Computed values

Sr3MgIn2 (P2/m, No. 10) was studied in MVS, where its density of states within about 0.4 eV of the Fermi level equals 0.577 states/eV per atom. Within HSE12, neutral v(Zr) (site 3 of 3) in Zr2S3 (C2/m, No. 12) (simulation box of 30 atoms) is found to have a density of states within about 0.4 eV of the Fermi level of 0.254 states/eV per atom. TiW2NbO8 (Pmm2, No. 25) was studied in HSE06 (remark: doubtful: it relaxed to a cell whose proportions differ from the given one's by over 8%), where its density of states within about 0.4 eV of the Fermi level equals 0.327 states/eV per atom. Pt4Cu5Al (P-1, No. 2) was studied in BEEF-vdW, where its density of states within about 0.2 eV of the Fermi level equals 0.323 states/eV per atom. Within PBEsol, the (110) surface of YSc2Ni3 (P4/mmm) (6.8 Å film) is found to have a calculated band gap of 0.00 eV. Within PBEsol, a SrNiCu2(11-20) slab (R-3m, No. 166) (film thickness 6.2 Å) is found to have a calculated band gap of 0.00 eV. Within r2SCAN+SOC, IrRh (Pmmn, No. 59) (remark: doubtful) is found to have a mean Fermi velocity of 4.482 10⁵ m/s. A sheet of InSiS3 was studied in PBEsol+D3(BJ), where its electron affinity equals 4.43 eV. MgZr3N (Cmcm, No. 63) was studied in r²SCAN, where its lattice constant a equals 3.320 Å, its lattice constant b equals 12.19 Å and its lattice constant c equals 9.239 Å. Neutral v(Mn) in a sheet of MnAsSe4 (36-atom supercell, referenced to the pure elements) was studied in HSE06 (remark: doubtful: it includes the strain energy of another functional's geometry), where its defect formation energy equals 4.75 eV. Within HSE06, the (0001) surface of MnFe2Ni2 (R-3m) (12.0 Å film) (remark: doubtful: the cells may be in different spin or electronic states, so their differences needn't come from the stated change) is found to have a density of states within about 0.2 eV of the Fermi level of 0.201 states/eV per atom and a spin polarisation near the Fermi level of -3.96 %. Within r²SCAN, a BaPtAl2(001) slab (Cmcm, No. 63) (film thickness 3.7 Å) is found to have a surface energy of 1.07 J/m2. Zn(Cu) in Cu2HgGeS2Te2 (Fmm2, No. 42) (1 out of 8) was studied in PBEsol, where its density of states within about 0.4 eV of the Fermi level equals 0.167 states/eV per atom. Within PBEsol+D3(BJ), an ordered Mg0.5Zn0.5Te(010) slab (Pna21, No. 33) (film thickness 8.9 Å) is found to have an ionization energy of 5.61 eV. In experiments on Ni2SiO4 (Fd-3m), the shear modulus is 106 GPa (spinel, single crystal, 298 K), the C11 is 366 GPa (single crystal, 293 K, Brillouin spectroscopy), the C12 is 155 GPa (spinel, single crystal, 298 K) and the C44 is 106 GPa (spinel, single crystal, 298 K). In experiments on Ni2SiO4 (Pnma), the ordered moment is 2.03 μB (for Ni, 2 K, neutron powder diffraction). gamma-Ni2SiO4 was studied in r²SCAN, where its shear modulus (Hill average) equals 107.4 GPa, its Young's modulus (Hill average) equals 278.4 GPa, its elastic constant C11 equals 378.4 GPa, its elastic constant C12 equals 152.5 GPa, its elastic constant C44 equals 103.8 GPa and its largest spin moment on one atom equals 1.664 μB. Within r²SCAN, Hg2NbF6 (P-31m, No. 162) is found to have a density of states within about 0.2 eV of the Fermi level of 0.067 states/eV per atom.